Calculated properties

When ordered Zr₀.₅Ti₀.₅Si₀.₅Ge₀.₅ [Pm] is calculated with PET-OMat-S (machine-learned potential), the mean atomic volume is 17.1 Å³/atom. We ran revPBE on ordered Sc₀.₅Ga₀.₅NO₄ [P4̄] (remark: doubtful) and found that its harmonic mean of the directional hole effective masses is 6.138 m0. We ran PBEsol on MgGeN2 [P3m1] (-2% biaxial strain in the (0001) plane) and found that its computed minimum direct band gap is 0.377 eV. As measured, MgGeN2 (Pna21) has a band gap of 4.28 eV (film, optical transmittance). When BiAsSe₄ [I4₁/a] is calculated with PBE, the N(E) within ~0.4 eV of EF is 0.595 states/eV per atom. When ordered Mg₀.₃₇₅Cd₀.₁₂₅Zn₀.₅O [Pm] (+3% biaxial strain in the (001) plane, other dimensions held) is calculated with MACE-MPA-0+D3(BJ) (machine-learned potential), the E_strained − E_unstrained is 18.00 meV atom⁻¹ and the direction-averaged in-plane stress σip (positive for tension) is 7.107 GPa. We ran AM05 on ordered In₀.₆Al₀.₄As [I4̄m2] (on the lattice of In3Al2P5) and found that its average electron effective mass is 0.09 m0. When Ta2TiCo9 [P-3m1] (+2.4% uniaxial strain along [0001], other dimensions held) is calculated with EAM (force field), the E_strained − E_unstrained is 7.077 meV atom⁻¹ and the uniaxial tensile stress (negative in compression) is 7.426 GPa. When Nb₄SiCN₂ [C2/m] (+4.5% biaxial strain in the (001) plane) is calculated with SevenNet-0 (machine-learned potential), the mean atomic volume is 13.9 Å³/atom. When Hf₂CN [Cm] is calculated with revTPSS (remark: doubtful: it includes the strain energy of another functional's geometry), the ΔHf is -1.56 eV atom⁻¹. We ran PBEsol on the lutetium zinc indium carbide Lu₆ZnInC₂ [P4/mmm] (+1.5% shear strain between [001] and [110]) and found that its N(E) within ~0.2 eV of EF is 0.693 states/eV per atom, its E_strained − E_unstrained is 0.907 meV atom⁻¹ and its τ is 0.936 GPa. We ran HSE06@PBE on ordered Ga₀.₅AlIn₀.₅O₃ [Cm] (-1% biaxial strain in the (001) plane) and found that its computed VBM–CBM gap is 3.93 eV. We ran PBEsol on a nanosheet of HfSSe (+1.6% uniaxial strain along a shortest lattice vector) and found that its lowest optical-branch frequency at the BZ center (negative for an imaginary mode) is 105.8 cm-1. When SnGe₁₀Si [Pm] is calculated with r2SCAN, the a-axis lattice constant is 7.019 angstrom, the cell parameter along the b axis is 4.049 angstrom, the cell length c is 9.924 angstrom, the crystallographic density Dx is 5.140 g cm⁻³, the mean distance to the closest neighbouring atom is 2.450 angstrom and the angle between the a and c axes of the conventional cell is 90.02 deg. We ran GW (G₀W₀@PBE) on AlBN₂ [P3m1] (+2% biaxial strain in the (0001) plane, other dimensions held) and found that its computed minimum direct band gap is 6.245 eV. We ran GFN1-xTB (tight binding) on rocksalt PbSe and found that its mean atomic volume is 26.0 Å³/atom. In the lab, PbSe (Fm-3m) shows a volume of 28.45 Å³/atom (120 K, diffraction). When ZrTiO4 [P21/m] is calculated with PBEsol, the mean atomic volume is 10.7 Å³/atom. When NbWSe₃Te [P3m1] (-3% biaxial strain in the (0001) plane) is calculated with PBE+D3(BJ), the a-axis lattice constant is 3.285 angstrom, the cell length c is 13.22 angstrom, the crystallographic density Dx is 8.623 g cm⁻³, the mean distance to the closest neighbouring atom is 2.587 angstrom, the min. W–1NN distance is 2.534 angstrom and the longest W–neighbour distance in the first coordination sphere is 2.536 angstrom. We ran PBE on fluorite CdF₂ [Fm3̄m] and found that its average electron effective mass is 0.38 m0. Experiment gives CdF2 (Fm-3m) an electron mass of 0.4 m_e. We ran LDA on the indium gallium arsenide In₂GaAs₃ [I4̄m2] and found that its lowest optical-branch frequency at the BZ center (negative for an imaginary mode) is 49.83 cm-1. We ran LDA on the lithium niobium bismuth oxide Li₂NbBiO₆ [R3] and found that its average electron effective mass is 0.63 m0. We ran SevenNet-0 (machine-learned potential) on the indium iron oxide InFe₃O₆ [R3] and found that its mean atomic volume is 11.3 Å³/atom. We ran LDA on Cd₆As₃Bi [R3̄m] and found that its N(E) within ~0.2 eV of EF is 0.418 states/eV per atom. When Rb₃SbSe₄ [I4̄2m] is calculated with PET-OMat-S (machine-learned potential), the mean atomic volume is 48.7 Å³/atom. When the tungsten phosphide WP [I4₁md] is calculated with PET-OMat-S (machine-learned potential), the ΔHf is -0.37 eV atom⁻¹. We ran PBE on NiPt [R-3m] and found that its mean atomic volume is 13.6 Å³/atom. We ran PBE on the titanium iridium nickel silicide Ti₂IrNiSi₂ [P2₁/m] (-0.75% uniaxial strain along [001]) and found that its a-axis lattice constant is 6.241 angstrom, its cell parameter along the b axis is 3.770 angstrom, its cell length c is 7.109 angstrom, its crystallographic density Dx is 7.999 g cm⁻³, its mean distance to the closest neighbouring atom is 2.430 angstrom and its min. Si–1NN distance is 2.303 angstrom. When the zirconium molybdenum oxide ZrMoO₅ [I4mm] is calculated with HSE06@PBE, the computed VBM–CBM gap is 2.66 eV. We ran MACE-MPA-0 (machine-learned potential) on B2 YZn and found that its ΔHf is -0.37 eV atom⁻¹. As measured, YZn (Pm-3m) has a formation enthalpy of -89.7 kJ/mol (give or take 0.023, extrapolated from higher temperatures, at 298 K, from the vapour pressure of zinc). When SnGe3 [R3m] (+2% uniaxial strain along [0001]) is calculated with GFN1-xTB (tight binding), the E_strained − E_unstrained is 2.836 meV atom⁻¹ and the uniaxial tensile stress (negative in compression) is 1.619 GPa. We ran PBEsol on full-Heusler MnRu₂Si (+3% biaxial strain in the (001) plane) and found that its N(E) within ~0.2 eV of EF is 0.581 states/eV per atom, its average band velocity magnitude at EF is 2.949 10⁵ m/s, its electron spin polarization in an energy window around EF is 94.05 %, its maximum atom-resolved spin moment is 2.884 μB, its E_strained − E_unstrained is 29.29 meV atom⁻¹ and its direction-averaged in-plane stress σip (positive for tension) is 12.37 GPa. When the calcium gallium aluminum telluride CaGaAlTe₄ [I222] is calculated with PBE, the crystallographic density Dx is 4.802 g cm⁻³, the mean distance to the closest neighbouring atom is 2.768 angstrom, the a-axis lattice constant is 6.712 angstrom, the cell parameter along the b axis is 8.146 angstrom, the cell length c is 8.186 angstrom and the avg. NN distance at the Ca site (8 neighbors) is 3.439 angstrom. When the magnesium tin cadmium oxide MgSn₃Cd₂O₆ [P4mm] (at 4.5 GPa) is calculated with PBE+D3(BJ), the computed minimum direct band gap is 0.827 eV.